compound & symmetry & functional & m$_e$* [m₀] & observed \\
\hline
wurtzite zinc sulfide & P6$_3$mc, hexagonal & DFT (LDA) & 0.17 & electron mass 0.28 m_e (experimental value quoted from Madelung's 1992 compilation) \\